Calculated properties

- Nb5Ir (space group Cmmm), at 4 GPa: r2SCAN meta-GGA volume 16.9 Å³ per atom
- FeRuHfGe (space group F-43m): DFT (PBEsol) volume 14.0 Å³ per atom
- full-Heusler Ru$_2$TiSi, +1% uniaxial strain along [110]: LAK volume 13.7 Å³ per atom
- Ti6CoPd (space group Pm-3): DFT (PBEsol) volume 14.9 Å³ per atom
- RhCu3 (space group I4/mmm): SevenNet-0 (machine-learned potential) volume 12.6 Å³ per atom
- C$_6$H$_9$N$_3$S$_2$ (space group P2$_1$), -3% biaxial strain in the (001) plane: rVV10 volume 10.9 Å³ per atom
- P2TeSeS (space group #12): PET-OMat-S+D3(BJ) (machine-learned potential) volume 22.3 Å³ per atom
- Ba3Mg3In2Ga (space group P-62m): r2SCAN meta-GGA volume 32.7 Å³ per atom
- Mn2Au5 (space group C2/m), spins ferromagnetic: DFT-LDA volume 15.7 Å³ per atom [expt.: Mn2Au5 (C2/m): volume 16.67 Å³/atom (diffraction)]
- NbHfCSi (space group P-3m1): DFT (PBEsol) volume 14.4 Å³ per atom
- Mo$_4$W$_2$Nb (space group C2/m), at 16 GPa: CHGNet 0.3.0 (machine-learned potential) volume 15.5 Å³ per atom
- CaNiF6 (space group R-3): r2SCAN meta-GGA volume 12.7 Å³ per atom
- SnSeS (space group P3m1): r2SCAN+D3(BJ) volume 24.6 Å³ per atom
- Bi$_2$ThLi$_2$ (space group P-3m1): r2SCAN+SOC volume 28.5 Å³ per atom
- Ga$_2$SrAs$_2$ (space group P6$_3$/mmc): PBEsol+D3 volume 23.8 Å³ per atom
- Rh4Ni3 (space group Cm): PET-OMat-S (machine-learned potential) volume 12.8 Å³ per atom
- Mg6MnAs2 (space group P-62m), -0.75% uniaxial strain along [0001]: TPSS volume 20.1 Å³ per atom
- Ta3Au5 (space group P4/mmm): SevenNet-0 (machine-learned potential) volume 17.8 Å³ per atom
- 2H-NbS$_2$, +1.5% uniaxial strain along [1-100]: DFT-LDA volume 17.8 Å³ per atom
- InCuPtHf (space group F-43m): DFT (PBEsol) volume 16.6 Å³ per atom
- BiKSTe (space group P2$_1$/m): r2SCAN meta-GGA volume 31.9 Å³ per atom
- ZrTi2Nb6 (space group C2/m): SOGGA11 (remark: doubtful: it relaxed to a cell whose proportions differ from the given one's by over 8%) volume 18.4 Å³ per atom
- SnNiRu$_2$Si$_2$ (space group P4/mmm): HSE06 hybrid DFT volume 13.3 Å³ per atom
- TaMo2Si3C6 (space group P3m1): MACE-MPA-0 (machine-learned potential) volume 11.7 Å³ per atom
- Ga4B3As7 (space group R3m): r2SCAN meta-GGA volume 18.8 Å³ per atom
- PbAu$_3$Sr (space group P4/nmm): r2SCAN meta-GGA volume 25.1 Å³ per atom
- Cu$_5$Co$_2$ (space group R-3m): PET-OMat-S (machine-learned potential) volume 11.5 Å³ per atom
- SnS$_2$ (space group R-3m), +2.4% uniaxial strain along [1-100]: DFT-LDA volume 22.6 Å³ per atom
- Al$_4$Pd$_2$CaSrSi$_2$ (space group C2), -1.2% biaxial strain in the (100) plane: r2SCAN meta-GGA volume 18.8 Å³ per atom
- K$_2$Sb$_2$SSe$_3$ (space group P1), at 4 GPa: HSE06 hybrid DFT volume 27.1 Å³ per atom
- SnAuSr$_2$ (space group Amm2): DFT (PBEsol) volume 31.6 Å³ per atom
- B19 PtTi, +1% biaxial strain in the (100) plane: MEAM (force field) volume 16.0 Å³ per atom [expt.: unstrained PtTi (Pm-3m): volume 16.26 Å³/atom (diffraction)]